DFT results

[EV93] orthorhombic ZrGe2C3 (space group Imm2), lattice parameters set to ZrSi2C3 values: computed E_g = 0.85 eV
[MS0] monoclinic LuTaS4 (space group C2/c): computed E_g = 0.69 eV
[revPBE0] rhombohedral Sn3CdSSe3 (space group R3m): computed E_g = 0.94 eV
[vdW-DF-cx] C15 TiCo2 (space group Fd-3m): computed E_g = 0.00 eV
[GGA-PBEsol] trigonal ordered Sc0.5Ga0.5N (space group P3m1), -3% uniaxial strain parallel to [1-100]: computed E_g = 2.24 eV
[M06] trigonal NaHf2N3 (space group P-3m1), -0.5% biaxial strain parallel to (0001): computed E_g = 3.77 eV
[GW (G0W0 from HSE06)] tetragonal aluminum monoxycarbide (space group I-42d): computed E_g = 3.37 eV
[LDA+SOC] hexagonal calcium telluride (space group P63/mmc): computed E_g = 1.03 eV [measured: CaTe (Fm-3m): optical gap = 4.1 eV]
[r2SCAN+SOC] rhombohedral ordered Mg0.25Hg0.5Zn0.25Se (space group R3m), +1.6% uniaxial strain parallel to [0001]: computed E_g = 0.33 eV
[evGW0@r2SCAN] orthorhombic KSiO2H (space group Cmcm), lattice parameters set to KCO2H values: computed E_g = 4.45 eV
[GGA-PBEsol] rhombohedral SbTlF6 (space group R-3): computed E_g = 4.13 eV
[BEEF-vdW] orthorhombic FeIrSi8 (space group Cmmm): computed E_g = 0.00 eV
[r²SCAN] rhombohedral GaB3N3P (space group R3m): computed E_g = 0.40 eV
[r2SCAN0] hexagonal Ca2AgCuAs2 (space group P-6m2): computed E_g = 1.44 eV
[HSE] orthorhombic Ca2Cd2AsS2Cl (space group Imm2), lattice parameters set to Ca2Mg2AsS2Cl values: computed E_g = 1.65 eV
[HSEsol+SOC] rhombohedral LiThNTe (space group R-3m): computed E_g = 1.45 eV
[HISS] Cs2NaCdF6 (space group Fm-3m): computed E_g = 0.00 eV
[DD-r2SCANH] trigonal Pb2CdS3 (space group P-3m1): computed E_g = 1.40 eV
[RS-DDH] monoclinic BiSbSTe2 (space group Cm): computed E_g = 0.62 eV
[mBJ] triclinic TiZr2Se3S3 (space group P1), lattice parameters set to HfZr2Se3S3 values: computed E_g = 0.87 eV
[HSE] orthorhombic ordered Cd0.5Zn0.5Te (space group Pmm2): computed E_g = 1.73 eV
[DSH] PNS (space group P32): computed E_g = 4.20 eV
[vdW-DF-cx] tetragonal ordered Ca0.25Sr0.75S (space group P4/mmm), -1.5% biaxial strain parallel to (100): computed E_g = 2.31 eV
[WC] rhombohedral ordered AlP0.6As0.2Sb0.2 (space group R3m) (remark: doubtful: the gap is so narrow that the bands may be crossed or inverted): computed E_g = 0.05 eV